Relaxed structures from a DFT study of Mn on Ti's site in BaTiO3 (P4mm)

They can include metastable forms and reference structures, such as a clean host or a free molecule. Learned potentials proposed many of the starting structures, and made any amorphous part.

A periodic cell (Ba26MnO78Ti25, charge -2, atomic moments summing to 4.8 μB), relaxed in r2SCAN with forces of up to 0.16 eV/Å left:
130
Lattice="11.9159 3.972 0 0 11.9159 -4.1134 3.972 0 12.3402" pbc="T T T"
O 5.98 13.895 -4.026
Ti 5.942 9.933 -2.162
Ti 9.923 9.931 -2.157
Ti 1.97 9.953 -2.174
Ti 9.91 13.905 -2.164
O 1.989 7.905 -2.01
O 5.963 7.928 -2.009
O 3.992 9.9 -2.019
O 7.95 9.911 -2.009
O 11.91 9.912 -2.008
O 1.989 11.793 -2.018
O 5.982 11.89 -2.016
O 9.927 11.897 -2.009
O 7.981 13.886 -2
O 11.909 13.872 -2.018
O 1.986 1.978 -0.16
Ba 3.949 3.949 -0.022
Ba 7.938 3.968 -0.032
Ba 3.97 7.939 -0.033
Ba 7.939 7.94 -0.031
Ba 11.937 7.922 -0.023
Ba 3.966 11.927 -0.038
Ba 7.935 11.921 -0.026
Ba 11.917 11.912 -0.036
O 1.983 5.973 0.088
O 5.948 5.952 0.098
O 9.904 5.957 0.083
O 1.988 9.921 0.11
O 5.954 9.931 0.102
O 9.929 9.929 0.105
O 9.943 13.906 0.11
Ti 1.997 5.928 1.945
Ti 5.971 5.947 1.948
Ti 9.951 5.952 1.942
Ti 9.934 9.921 1.949
Mn 1.984 1.984 1.995
Ti 5.931 1.983 1.95
Ti 1.986 9.911 1.953
Ti 5.955 9.924 1.953
Ti 9.93 13.895 1.957
O 4.093 1.977 2.104
O 5.975 3.98 2.095
O 9.909 3.96 2.095
O 1.983 4.089 2.105
O 3.978 5.984 2.1
O 7.905 5.969 2.112
O 11.791 5.962 2.101
O 1.984 7.988 2.119
O 5.958 7.958 2.096
O 9.903 7.967 2.097
O 3.977 9.947 2.101
O 7.939 9.947 2.102
O 11.896 9.958 2.098
O 5.956 11.913 2.1
O 9.923 11.93 2.104
O 11.917 13.917 2.102
Ba 3.97 3.954 4.073
Ba 7.933 3.962 4.085
Ba 11.925 3.975 4.065
Ba 3.972 7.943 4.079
Ba 7.938 7.944 4.079
Ba 11.922 7.933 4.065
Ba 3.984 11.924 4.092
Ba 7.926 11.926 4.089
Ba 11.914 11.913 4.08
O 5.97 1.984 4.249
O 5.946 5.954 4.221
O 9.912 5.957 4.228
O 5.956 9.913 4.213
O 9.932 9.926 4.222
O 13.898 9.939 4.233
O 9.948 13.9 4.22
O 13.904 13.902 4.23
O 1.978 1.987 4.281
Ti 5.952 1.981 6.122
Ti 9.924 5.949 6.069
Ti 13.897 5.943 6.097
Ti 5.952 5.958 6.071
Ti 5.95 9.938 6.071
Ti 9.922 9.928 6.066
Ti 13.9 9.919 6.072
Ti 9.918 13.901 6.075
Ti 13.895 13.901 6.073
O 3.969 1.992 6.226
O 7.961 1.993 6.218
O 5.955 3.981 6.213
O 9.928 3.978 6.218
O 13.898 3.978 6.234
O 3.967 5.954 6.218
O 7.938 5.957 6.219
O 11.897 5.962 6.224
O 5.957 7.932 6.208
O 9.928 7.944 6.217
O 13.898 7.955 6.232
O 3.975 9.926 6.22
O 7.949 9.926 6.217
O 11.913 9.926 6.216
O 5.958 11.883 6.177
O 9.931 11.909 6.219
O 13.903 11.915 6.226
O 11.93 13.897 6.213
Ba 3.985 3.962 8.208
Ba 7.926 3.96 8.205
Ba 11.911 3.969 8.198
Ba 3.97 7.942 8.197
Ba 7.938 7.942 8.194
Ba 11.91 7.944 8.198
Ba 7.919 11.935 8.201
Ba 11.911 11.914 8.194
O 5.962 1.982 8.283
O 5.953 5.965 8.322
O 9.921 5.955 8.336
O 13.881 5.959 8.34
O 5.958 9.906 8.303
O 9.928 9.927 8.33
O 13.898 9.927 8.338
O 13.906 13.9 8.327
Ti 5.952 5.973 10.181
Ti 9.921 5.956 10.184
Ti 13.9 5.96 10.194
O 3.944 1.98 10.29
Ti 5.951 1.998 10.277
O 7.977 1.979 10.292
O 5.958 3.981 10.294
O 9.932 3.963 10.337
O 13.902 3.968 10.34
O 7.947 5.942 10.331
O 11.902 5.948 10.326
O 13.899 7.936 10.339
Ba 3.991 0.019 12.316

A periodic cell (Ba26MnO78Ti25, atomic moments summing to 2.9 μB), relaxed in r2SCAN:
130
Lattice="11.9159 3.972 0 0 11.9159 -4.1134 3.972 0 12.3402" pbc="T T T"
Ti 5.943 9.921 -2.15
Ti 9.912 13.893 -2.151
Ti 1.971 9.917 -2.145
Ti 9.919 9.916 -2.147
O 5.944 7.936 -1.996
O 1.975 7.95 -2.001
O 3.958 9.928 -1.995
O 7.935 9.922 -1.998
O 11.91 9.921 -1.996
O 5.946 11.909 -1.995
O 9.922 11.908 -1.997
O 1.977 11.958 -1.999
O 7.929 13.895 -2.003
O 11.91 13.899 -1.995
Ba 0.01 0.015 0.004
Ba 3.937 3.938 0
Ba 7.931 3.962 -0.02
Ba 3.959 7.932 -0.019
Ba 7.933 7.934 -0.022
Ba 11.925 7.908 0.002
Ba 3.952 11.91 -0.03
Ba 7.932 11.906 -0.024
Ba 11.903 11.903 -0.02
O 5.943 1.977 0.122
O 1.975 5.948 0.122
O 5.947 5.948 0.123
O 9.924 5.95 0.126
O 1.975 9.924 0.117
O 5.947 9.922 0.122
O 9.921 9.919 0.123
O 9.918 13.893 0.121
O 1.977 1.98 0.206
Mn 1.968 1.969 2.028
Ti 5.925 1.976 1.963
Ti 1.968 5.926 1.966
Ti 5.934 5.946 1.961
Ti 9.915 5.949 1.967
Ti 1.971 9.914 1.961
Ti 5.942 9.921 1.961
Ti 9.917 9.92 1.962
Ti 9.917 13.893 1.961
O 3.94 1.981 2.113
O 1.979 3.945 2.113
O 5.947 3.964 2.118
O 9.925 3.966 2.119
O 3.963 5.947 2.115
O 7.949 5.949 2.11
O 11.955 5.953 2.114
O 1.975 7.932 2.111
O 5.949 7.934 2.116
O 9.926 7.933 2.12
O 3.962 9.92 2.114
O 7.936 9.921 2.115
O 11.908 9.92 2.116
O 5.948 11.91 2.116
O 9.92 11.908 2.116
O 11.908 13.892 2.114
Ba 3.953 3.958 4.084
Ba 7.931 3.962 4.09
Ba 11.91 3.968 4.083
Ba 3.958 7.935 4.091
Ba 7.932 7.937 4.093
Ba 11.909 7.931 4.086
Ba 3.955 11.903 4.089
Ba 7.935 11.905 4.093
Ba 11.904 11.907 4.093
O 1.977 1.98 4.201
O 5.943 1.977 4.229
O 5.948 5.949 4.234
O 9.924 5.95 4.231
O 5.946 9.923 4.237
O 9.918 9.923 4.238
O 13.891 9.92 4.232
O 9.917 13.894 4.238
O 13.891 13.895 4.237
Ti 5.943 1.976 6.067
Ti 5.941 5.948 6.074
Ti 9.915 5.95 6.075
Ti 13.887 5.947 6.061
Ti 5.942 9.922 6.079
Ti 9.913 9.925 6.08
Ti 13.886 9.922 6.076
Ti 9.915 13.892 6.08
Ti 13.891 13.897 6.08
O 3.959 1.977 6.22
O 7.933 1.978 6.226
O 5.947 3.962 6.23
O 9.92 3.965 6.228
O 13.892 3.967 6.22
O 3.962 5.949 6.227
O 7.935 5.949 6.226
O 11.912 5.95 6.22
O 5.947 7.935 6.231
O 9.919 7.935 6.231
O 13.892 7.931 6.221
O 3.964 9.924 6.231
O 7.933 9.923 6.23
O 11.908 9.923 6.23
O 5.947 11.913 6.231
O 9.917 11.909 6.233
O 13.892 11.908 6.228
O 11.907 13.895 6.229
Ba 3.956 3.965 8.202
Ba 7.935 3.965 8.206
Ba 11.904 3.963 8.204
Ba 3.958 7.936 8.206
Ba 7.931 7.936 8.207
Ba 11.904 7.934 8.204
Ba 7.907 11.929 8.229
Ba 11.901 11.907 8.208
O 5.944 1.977 8.349
O 13.893 5.949 8.344
O 13.892 13.895 8.35
O 5.947 5.948 8.353
O 9.919 5.948 8.351
O 5.946 9.926 8.354
O 9.917 9.922 8.351
O 13.893 9.918 8.351
Ti 5.943 1.973 10.177
Ti 5.942 5.939 10.194
Ti 9.912 5.944 10.194
Ti 13.888 5.947 10.188
O 3.968 1.978 10.342
O 7.928 1.978 10.343
O 5.947 3.959 10.345
O 9.915 3.963 10.346
O 13.894 3.965 10.344
O 7.931 5.95 10.345
O 11.907 5.95 10.342
O 13.896 7.934 10.344

A periodic cell (Ba26MnO78Ti25, charge +2, atomic moments summing to 1.2 μB), relaxed in r2SCAN with forces of up to 0.17 eV/Å left:
130
Lattice="11.9159 3.972 0 0 11.9159 -4.1134 3.972 0 12.3402" pbc="T T T"
Ti 1.999 9.943 -2.157
Ti 5.958 9.923 -2.158
Ti 9.936 9.922 -2.15
Ti 9.961 13.896 -2.157
O 5.958 7.945 -1.998
O 1.986 7.966 -2.002
O 3.973 9.935 -2.001
O 7.944 9.934 -1.997
O 11.921 9.933 -1.995
O 1.986 11.942 -2.001
O 5.945 11.925 -1.997
O 9.927 11.922 -1.995
O 7.912 13.907 -2.002
O 11.905 13.907 -2.001
Ba 0.021 0.028 0
Ba 3.949 3.941 0
Ba 7.943 3.971 -0.021
Ba 3.966 7.942 -0.024
Ba 7.94 7.941 -0.022
Ba 11.934 7.911 0.002
Ba 3.965 11.924 -0.031
Ba 7.942 11.914 -0.024
Ba 11.92 11.914 -0.022
O 5.952 1.987 0.124
O 1.987 5.952 0.119
O 5.959 5.955 0.125
O 9.936 5.957 0.123
O 1.985 9.93 0.123
O 5.955 9.929 0.124
O 9.931 9.927 0.121
O 9.928 13.902 0.119
O 1.988 1.984 0.198
Mn 1.986 1.983 2.013
Ti 5.982 1.986 1.961
Ti 1.966 5.947 1.957
Ti 5.92 5.962 1.954
Ti 9.898 5.956 1.961
Ti 1.981 9.938 1.954
Ti 5.948 9.931 1.953
Ti 9.924 9.931 1.952
Ti 9.929 13.903 1.952
O 3.903 1.987 2.112
O 1.989 3.947 2.112
O 5.946 3.968 2.117
O 9.942 3.976 2.12
O 3.985 5.953 2.109
O 7.979 5.952 2.111
O 11.991 5.958 2.112
O 1.988 7.92 2.109
O 5.963 7.937 2.115
O 9.947 7.934 2.116
O 3.972 9.923 2.113
O 7.949 9.923 2.11
O 11.918 9.924 2.11
O 5.96 11.915 2.112
O 9.932 11.913 2.11
O 11.919 13.898 2.113
Ba 3.96 3.962 4.08
Ba 7.943 3.971 4.091
Ba 11.925 3.981 4.084
Ba 3.969 7.943 4.091
Ba 7.943 7.946 4.09
Ba 11.922 7.938 4.081
Ba 3.968 11.913 4.088
Ba 7.95 11.912 4.087
Ba 11.915 11.915 4.09
O 1.986 1.984 4.214
O 5.953 1.985 4.23
O 5.96 5.957 4.232
O 9.935 5.958 4.233
O 5.959 9.932 4.239
O 9.931 9.93 4.24
O 13.904 9.929 4.235
O 9.93 13.902 4.239
O 13.903 13.901 4.236
Ti 5.955 1.982 6.061
Ti 5.956 5.951 6.065
Ti 9.931 5.959 6.068
Ti 13.9 5.959 6.06
Ti 5.958 9.931 6.075
Ti 9.927 9.931 6.074
Ti 13.9 9.928 6.067
Ti 9.928 13.9 6.073
Ti 13.905 13.906 6.074
O 3.972 1.986 6.219
O 7.945 1.986 6.221
O 5.959 3.973 6.224
O 9.931 3.974 6.225
O 13.903 3.97 6.222
O 3.975 5.96 6.226
O 7.945 5.96 6.222
O 11.92 5.959 6.22
O 5.959 7.947 6.226
O 9.93 7.946 6.23
O 13.904 7.941 6.221
O 3.974 9.932 6.228
O 7.944 9.933 6.228
O 11.92 9.932 6.23
O 5.959 11.924 6.224
O 9.931 11.918 6.231
O 13.905 11.917 6.228
O 11.918 13.902 6.226
Ba 3.969 3.975 8.204
Ba 7.946 3.975 8.203
Ba 11.914 3.973 8.203
Ba 3.978 7.944 8.207
Ba 7.939 7.943 8.207
Ba 11.915 7.942 8.207
Ba 7.926 11.944 8.227
Ba 11.919 11.917 8.21
O 5.958 1.986 8.341
O 13.904 5.958 8.345
O 5.958 9.94 8.349
O 5.959 5.956 8.356
O 9.928 5.956 8.353
O 9.93 9.93 8.351
O 13.905 9.928 8.354
O 13.901 13.904 8.354
Ti 5.955 1.982 10.16
Ti 5.955 5.947 10.19
Ti 9.917 5.95 10.189
Ti 13.895 5.958 10.182
O 3.98 1.986 10.335
O 7.939 1.986 10.336
O 5.959 3.969 10.341
O 9.93 3.971 10.343
O 13.905 3.973 10.34
O 7.945 5.958 10.345
O 11.921 5.956 10.338
O 13.904 7.944 10.342

A periodic cell (Ba12MnO36Ti11, charge +3), relaxed in HSE06 with forces of up to 0.13 eV/Å left:
60
Lattice="-3.972 -7.944 -4.1134 3.972 -7.944 4.1134 -7.944 3.972 4.1134" pbc="T T T"
Ti -6.136 -5.971 -2.167
O -1.98 -11.906 -2.03
O -3.94 -9.893 -2
O -5.903 -7.901 -1.995
O -1.994 -7.665 -2.047
O -7.931 -5.967 -2.009
O -3.663 -5.95 -2.033
O -1.974 -4.254 -2.044
Ba -3.962 -7.918 -0.024
Ba -7.911 -3.991 -0.042
Ba -3.951 -3.99 -0.038
O -5.957 -9.915 0.083
O -1.989 -9.918 0.13
O -5.94 -5.947 0.139
O -1.954 -1.996 0.117
O -1.949 -13.893 0.156
O -9.929 -5.935 0.158
O -5.984 -1.995 0.174
O -1.985 -5.96 0.272
Mn -9.933 -1.987 1.742
Ti -6.004 -9.931 1.843
Ti -2.043 -9.934 1.942
Ti -9.903 -6.12 1.942
Ti -5.941 -5.96 1.942
Ti -1.874 -2.013 1.929
Ti -2.004 -5.974 2.001
Ti -5.771 -1.99 1.957
O -5.972 -11.909 2.116
O -1.943 -11.94 2.123
O 0.059 -9.96 2.136
O -7.925 -9.924 2.095
O -3.959 -9.945 2.102
O -1.967 -7.967 2.147
O -5.961 -7.943 2.106
O 1.994 -7.944 2.094
O 0.062 -5.958 2.148
O -7.985 -5.93 2.118
O -3.988 -5.944 2.143
O -5.99 -3.948 2.141
O -1.955 -3.923 2.136
O -8.251 -1.997 2.071
O -3.971 -1.975 2.082
O -5.994 -0.029 2.144
Ba -7.969 -7.91 4.085
Ba -3.951 -7.928 4.058
Ba -0.024 -7.941 4.081
Ba -7.99 -3.959 4.06
Ba -3.969 -3.978 4.062
Ba -0.027 -3.986 4.096
Ba -7.978 -0.045 4.059
Ba -3.955 0 4.067
O -5.958 -9.928 4.228
O -5.982 -1.99 4.235
O -5.959 -5.984 4.292
O -2.009 -5.966 4.285
Ti -5.999 -1.989 6.029
Ti -2.103 -5.96 6.075
Ti -6.016 -5.797 6.073
O -3.983 -5.989 6.247
Ba -3.996 -3.979 8.189

A periodic cell (Ba12MnO36Ti11, charge +3), relaxed in HSE06 with forces of up to 0.10 eV/Å left:
60
Lattice="-3.972 -7.944 -4.1134 3.972 -7.944 4.1134 -7.944 3.972 4.1134" pbc="T T T"
Ti -6.126 -5.99 -2.175
O -1.986 -11.911 -2.033
O -3.921 -9.851 -2.002
O -5.919 -7.903 -1.998
O -7.927 -5.975 -2.015
O -3.727 -6.009 -2.046
Ba -0.057 -11.854 -0.051
Ba -0.03 -7.953 0
Ba -3.954 -7.923 -0.011
Ba -7.922 -3.993 -0.047
Ba -3.953 -3.99 -0.032
O -1.953 -13.896 0.144
O -5.955 -9.911 0.086
O -1.992 -9.915 0.134
O -9.929 -5.944 0.15
O -5.937 -5.944 0.133
O -1.94 -2.004 0.118
O -5.972 -2.004 0.156
O -2.005 -5.933 0.279
Mn -10.032 -1.877 1.722
Ti -6.033 -9.926 1.851
Ti -9.892 -6.131 1.935
Ti -5.938 -5.966 1.937
Ti -5.771 -2.011 1.946
Ti -1.868 -2.018 1.93
Ti -2.069 -9.957 1.955
Ti -2.009 -5.99 2.003
O -5.965 -11.901 2.118
O -1.938 -11.933 2.116
O 0.083 -9.971 2.138
O -7.917 -9.918 2.084
O -3.944 -9.939 2.114
O -1.962 -7.952 2.149
O -5.957 -7.931 2.095
O 2.003 -7.948 2.103
O 0.06 -5.959 2.146
O -7.995 -5.935 2.118
O -3.994 -5.942 2.145
O -5.985 -3.95 2.133
O -1.94 -3.905 2.146
O -9.765 -3.621 2.098
O -8.266 -2.137 2.096
O -3.97 -1.981 2.077
O -9.861 -0.228 2.071
O -6.025 -0.058 2.135
Ba -3.947 -7.921 4.047
Ba -0.022 -7.954 4.082
Ba -3.975 -3.984 4.058
Ba -0.029 -3.985 4.104
Ba -7.971 -0.06 4.07
Ba -3.959 -0.004 4.052
O -6.026 -9.846 4.217
O -5.981 -2 4.248
O -5.955 -5.983 4.289
O -2.005 -5.964 4.288
Ti -6.013 -2.004 6.042
Ti -2.104 -5.961 6.08
Ti -6.012 -5.816 6.072
O -3.966 -5.981 6.25
Ba -4 -3.985 8.172

A periodic cell (Ba12MnO36Ti11, charge +2, net moment 1 μB), relaxed in HSE06 with forces of up to 0.13 eV/Å left:
60
Lattice="-3.972 -7.944 -4.1134 3.972 -7.944 4.1134 -7.944 3.972 4.1134" pbc="T T T"
Ti -6.1 -5.97 -2.16
O -1.98 -11.896 -2.022
O -3.961 -9.909 -2.004
O -5.925 -7.919 -1.999
O -7.906 -5.957 -2.004
O -3.716 -5.955 -2.038
Ba -3.951 -7.911 -0.057
Ba -3.94 -3.999 -0.06
Ba -0.016 -11.902 -0.01
Ba -7.923 -3.973 -0.021
O -5.961 -9.917 0.097
O -1.986 -9.913 0.123
O -5.935 -5.948 0.132
O -1.959 -2 0.119
O -1.953 -13.895 0.157
O -9.926 -5.94 0.153
O -5.976 -1.992 0.164
O -1.981 -5.957 0.271
Mn -9.918 -1.989 1.744
Ti -6.001 -9.93 1.867
Ti -2.047 -9.935 1.937
Ti -9.904 -6.089 1.938
Ti -5.953 -5.967 1.937
Ti -5.81 -2 1.948
Ti -1.888 -2.013 1.931
Ti -2.017 -5.979 2.003
O -9.932 -3.767 2.049
O -5.957 -11.908 2.115
O -1.951 -11.926 2.124
O -7.926 -9.922 2.094
O -3.951 -9.935 2.1
O 0.049 -9.944 2.133
O 1.995 -7.955 2.103
O -5.959 -7.938 2.107
O -3.991 -5.951 2.146
O -7.977 -5.944 2.114
O -5.982 -3.96 2.136
O -1.968 -3.927 2.142
O -8.169 -1.995 2.075
O -3.996 -1.982 2.092
O -9.918 -0.212 2.056
O -5.975 -0.014 2.141
O -1.972 -7.96 2.152
O 0.063 -5.954 2.152
Ba -8.001 -3.946 4.04
Ba -7.981 -0.05 4.039
Ba -3.97 -7.941 4.085
Ba -0.022 -7.943 4.086
Ba -3.98 -3.976 4.067
Ba -0.025 -3.981 4.096
Ba -3.959 -0.002 4.065
O -5.946 -9.928 4.216
O -5.984 -1.989 4.248
O -5.965 -5.976 4.288
O -2.003 -5.963 4.284
Ti -6.001 -1.993 6.044
Ti -2.1 -5.963 6.077
Ti -6.027 -5.829 6.07
O -3.968 -5.973 6.246
Ba -3.98 -3.963 8.207

A periodic cell (Ba12MnO36Ti11, charge +1, net moment 2 μB), relaxed in HSE06 with forces of up to 0.13 eV/Å left:
60
Lattice="-3.972 -7.944 -4.1134 3.972 -7.944 4.1134 -7.944 3.972 4.1134" pbc="T T T"
Ti -6.09 -5.972 -2.139
O -1.974 -11.848 -2.023
O -3.968 -9.916 -2.014
O -5.914 -7.91 -1.981
O -7.89 -5.96 -1.998
O -3.71 -5.938 -1.951
Ba -3.943 -7.923 -0.047
Ba -7.929 -3.966 -0.025
Ba -3.938 -3.989 -0.047
O -5.949 -9.917 0.104
O -1.988 -9.906 0.144
O -9.924 -5.969 0.098
O -5.928 -5.949 0.125
O -1.966 -1.991 0.144
O -1.938 -13.895 0.17
O -5.976 -1.987 0.171
O -1.98 -5.953 0.261
Mn -9.938 -2.049 1.82
Ti -6.011 -9.952 1.882
Ti -9.909 -6.029 1.893
Ti -5.975 -5.982 1.944
Ti -1.882 -2.015 1.942
Ti -2.051 -9.938 1.951
Ti -2.046 -5.986 2.008
O -9.937 -3.893 2.004
Ti -5.81 -2.004 1.969
O -5.936 -11.9 2.104
O -1.938 -11.924 2.129
O -7.89 -9.912 2.093
O -3.939 -9.934 2.118
O 0.037 -9.912 2.115
O -5.942 -7.922 2.103
O 2.007 -7.901 2.101
O -7.942 -5.946 2.084
O -3.973 -5.942 2.148
O 0.063 -5.942 2.149
O -5.987 -3.94 2.123
O -8.214 -1.976 2.141
O -4.002 -1.976 2.104
O -5.982 -0.013 2.13
O -1.973 -7.946 2.157
O -1.973 -3.923 2.153
Ba -7.982 -7.952 4.072
Ba -3.982 -7.961 4.084
Ba 0.004 -7.956 4.071
Ba -7.999 -3.968 4.053
Ba -3.999 -3.991 4.082
Ba -0.002 -3.983 4.084
Ba -7.984 -0.044 4.055
Ba -3.977 -0.014 4.079
O -5.982 -5.938 4.219
O -5.987 -1.985 4.225
O -5.966 -9.935 4.256
O -1.982 -5.965 4.263
Ti -6.048 -6.032 6.014
Ti -6.029 -2.065 6.043
O -5.951 -7.91 6.141
Ti -2.093 -5.978 6.07
O -3.934 -5.941 6.213
Ba -3.992 -3.975 8.182

A periodic cell (Ba12MnO36Ti11, net moment 3 μB), relaxed in HSE06 with forces of up to 0.17 eV/Å left:
60
Lattice="-3.972 -7.944 -4.1134 3.972 -7.944 4.1134 -7.944 3.972 4.1134" pbc="T T T"
Ti -6.038 -5.976 -2.168
O -1.957 -11.865 -1.997
O -3.933 -9.917 -2.002
O -5.932 -7.928 -2.003
O -1.958 -7.854 -2.001
O -7.879 -5.949 -2.01
O -3.865 -5.942 -2.004
O -1.957 -3.954 -2
Ba -3.983 -7.934 -0.068
Ba -3.997 -3.987 -0.051
Ba -7.993 -3.955 -0.019
O -1.974 -13.895 0.133
O -5.956 -9.928 0.128
O -1.977 -9.92 0.125
O -9.917 -5.952 0.135
O -5.951 -5.956 0.127
O -1.971 -5.947 0.112
O -5.956 -1.98 0.133
O -1.976 -1.981 0.128
Ti -6.025 -9.951 1.915
Ti -2.06 -9.957 1.933
Ti -9.99 -6.033 1.946
Ti -6.032 -5.985 1.933
Ti -2.062 -5.989 1.933
Ti -6.023 -2.014 1.934
Ti -2.045 -2.009 1.927
Mn -9.959 -2.017 2.006
O -5.929 -11.892 2.113
O -1.953 -11.896 2.105
O -7.891 -9.918 2.11
O -3.926 -9.921 2.101
O 0.05 -9.92 2.11
O -5.934 -7.929 2.108
O -1.955 -7.921 2.099
O 2.019 -7.916 2.118
O -3.922 -5.95 2.094
O -7.903 -5.943 2.107
O 0.053 -5.947 2.108
O -5.94 -3.957 2.111
O -1.962 -3.954 2.102
O -7.919 -1.971 2.107
O -3.941 -1.976 2.098
O -5.938 0.019 2.114
Ba -7.922 -11.891 4.12
Ba -7.935 -7.988 4.098
Ba -4.013 -7.973 4.076
Ba -0.033 -7.95 4.074
Ba -7.97 -3.981 4.06
Ba -3.999 -3.986 4.058
Ba -0.031 -3.989 4.068
Ba -7.959 -0.017 4.076
Ba -4.001 -0.012 4.063
O -1.985 -5.952 4.249
O -5.939 -9.918 4.328
O -5.945 -5.957 4.251
O -5.949 -1.988 4.253
Ti -6.031 -6.019 6.057
Ti -2.074 -5.98 6.059
Ti -6.025 -2.065 6.061
O -3.922 -5.947 6.227

A periodic cell (Ba12MnO36Ti11, charge -1, net moment 4 μB), relaxed in HSE06 with forces of up to 0.18 eV/Å left:
60
Lattice="-3.972 -7.944 -4.1134 3.972 -7.944 4.1134 -7.944 3.972 4.1134" pbc="T T T"
Ti -5.983 -5.947 -2.17
Mn -2.027 -5.971 -2.082
O -1.994 -11.893 -1.991
O -3.952 -9.926 -1.994
O -5.973 -7.931 -1.989
O -2.004 -7.927 -2.026
O -7.949 -5.959 -1.998
O -3.98 -5.958 -2.022
O -2.006 -3.977 -2.011
Ba -4.021 -7.952 -0.033
Ba -0.052 -7.943 -0.035
Ba -8.01 -3.951 -0.04
Ba -3.996 -3.967 -0.029
Ba -0.056 -3.96 -0.017
O -2.001 -13.89 0.14
O -5.977 -9.919 0.054
O -1.972 -9.915 0.129
O -9.948 -5.958 0.134
O -5.971 -5.921 0.13
O -5.985 -1.991 0.144
O -2.006 -5.959 0.224
O -2.004 -1.998 0.182
Ti -2.049 -9.92 1.937
Ti -9.998 -5.962 1.941
Ti -6.025 -5.957 1.932
Ti -6.046 -1.99 1.942
Ti -2.059 -5.959 1.999
Ti -2.066 -1.986 2.034
O -1.99 -11.912 2.118
Ti -6.046 -9.931 2.06
O -3.936 -9.929 2.059
O 0.014 -9.929 2.136
O -1.991 -7.961 2.15
O -5.975 -7.902 2.065
O 1.974 -7.926 2.131
O -3.985 -5.954 2.147
O -7.933 -5.941 2.112
O -5.977 -3.954 2.135
O -7.98 -1.984 2.085
O -3.993 -1.985 2.121
O -5.983 -0.014 2.13
O 0.002 -5.952 2.151
O -2.003 -3.979 2.154
O -5.976 -9.924 3.914
Ba -7.961 -7.963 4.089
Ba -4.044 -7.968 4.082
Ba -0.016 -7.955 4.102
Ba 3.944 -7.934 4.107
Ba -4.003 -3.955 4.104
Ba -0.051 -3.947 4.1
Ba -4.001 -0.011 4.087
O -5.986 -5.953 4.272
O -2.014 -5.992 4.253
O -6.025 -1.985 4.254
Ti -6.016 -5.994 6.07
Ti -2.038 -5.964 6.055
Ti -6.037 -2.006 6.061
O -3.978 -5.966 6.242
O -2.007 -4.005 6.179
O -4.002 -1.978 6.171

A periodic cell (Ba12MnO36Ti11, charge -2, net moment 5 μB), relaxed in HSE06 with forces of up to 0.24 eV/Å left:
60
Lattice="-3.972 -7.944 -4.1134 3.972 -7.944 4.1134 -7.944 3.972 4.1134" pbc="T T T"
Ti -5.937 -5.966 -2.168
O -1.982 -11.949 -1.983
O -3.962 -9.965 -2.004
O -1.98 -8.089 -2.004
O -5.981 -7.935 -1.997
O -7.981 -5.942 -1.987
O -4.112 -5.945 -1.999
Ba -3.99 -7.963 -0.048
Ba -7.968 -3.969 -0.04
Ba -3.962 -3.973 -0.049
O -2.01 -13.895 0.127
O -5.948 -9.921 0.088
O -1.965 -9.943 0.139
O -9.937 -5.992 0.114
O -5.97 -5.935 0.137
O -5.929 -1.993 0.112
O -1.994 -5.965 0.198
O -1.982 -1.972 0.169
Ti -1.984 -9.939 1.948
Ti -5.967 -5.964 1.942
Ti -9.951 -5.947 1.939
Ti -5.985 -2.001 1.936
Ti -1.991 -5.971 1.976
Mn -9.933 -1.99 1.998
Ti -2.013 -1.997 2.009
O -5.95 -11.924 2.076
O -2.011 -11.885 2.119
O 1.99 -11.768 2.117
O -7.957 -9.927 2.077
Ti -5.96 -9.944 2.056
O -3.945 -9.916 2.072
O -0.006 -9.896 2.104
O -5.94 -7.912 2.077
O -1.997 -7.942 2.129
O 1.989 -7.902 2.136
O -7.914 -5.985 2.112
O -3.971 -5.966 2.128
O -0.01 -5.962 2.12
O -5.924 -3.97 2.105
O -1.994 -3.976 2.129
O -7.806 -1.987 2.103
O -3.938 -1.993 2.121
O -5.933 0.012 2.104
O -5.956 -9.925 3.968
Ba -7.931 -7.958 4.067
Ba -3.989 -7.958 4.079
Ba 0.007 -7.953 4.077
Ba -7.949 -3.97 4.059
Ba -3.96 -3.959 4.092
Ba -0.019 -3.962 4.08
Ba -7.962 -0.001 4.066
Ba -3.962 -0.019 4.085
O -1.989 -5.976 4.247
O -5.959 -5.924 4.233
O -5.963 -1.985 4.248
Ti -5.954 -5.969 6.056
Ti -1.972 -5.978 6.062
Ti -5.965 -1.984 6.06
O -3.959 -5.924 6.229
Ba -3.971 -3.971 8.192

A periodic cell (Ba12MnO36Ti11, charge -3), relaxed in HSE06 with forces of up to 0.14 eV/Å left:
60
Lattice="-3.972 -7.944 -4.1134 3.972 -7.944 4.1134 -7.944 3.972 4.1134" pbc="T T T"
Ti -5.881 -5.95 -2.154
O -1.987 -11.96 -2.008
O -3.965 -9.957 -2.018
O -1.985 -8.048 -2.039
O -5.976 -7.937 -2.011
Mn -1.986 -5.957 -2.033
O -7.996 -5.945 -1.996
O -4.071 -5.947 -2.025
Ba -3.982 -7.954 -0.055
Ba -3.953 -3.971 -0.054
O -5.951 -9.928 0.026
Ba -7.981 -3.946 -0.013
O -2.012 -13.889 0.116
O -1.966 -9.939 0.113
O -9.933 -5.984 0.096
O -1.996 -5.967 0.117
O -5.969 -5.934 0.114
O -5.938 -1.982 0.083
O -1.982 -1.974 0.126
Ti -1.996 -5.965 1.914
Ti -9.952 -5.898 1.95
Ti -6.042 -1.985 1.936
Ti -1.975 -9.933 1.95
Ti -5.97 -5.953 1.951
Ti -2.026 -1.983 2.025
O -5.956 -11.923 2.068
O -2.01 -11.889 2.111
O 1.987 -11.81 2.079
Ti -5.95 -9.933 2.107
O -3.955 -9.918 2.06
O -0.02 -9.903 2.092
O -5.943 -7.918 2.064
O -1.999 -7.948 2.099
O 1.984 -7.894 2.111
O -7.913 -5.978 2.102
O -3.97 -5.966 2.1
O -0.018 -5.963 2.089
O -5.93 -3.977 2.093
O -1.993 -3.99 2.092
O -7.85 -1.99 2.066
O -3.933 -1.996 2.095
O -5.943 0 2.096
O -5.957 -9.926 3.974
Ba -7.932 -11.897 4.102
Ba -7.912 -7.97 4.094
Ba -4.005 -7.963 4.101
Ba 0.018 -7.946 4.074
Ba -7.953 -3.964 4.05
Ba -3.959 -3.961 4.093
Ba -0.013 -3.957 4.072
Ba -7.969 0.008 4.06
Ba -3.961 -0.012 4.086
O -1.992 -5.978 4.237
O -5.957 -5.927 4.208
O -5.97 -1.984 4.214
Ti -5.938 -6.015 6.082
Ti -1.953 -5.965 6.062
Ti -5.959 -1.982 6.05
O -3.967 -5.933 6.222
O -3.985 -1.98 6.177
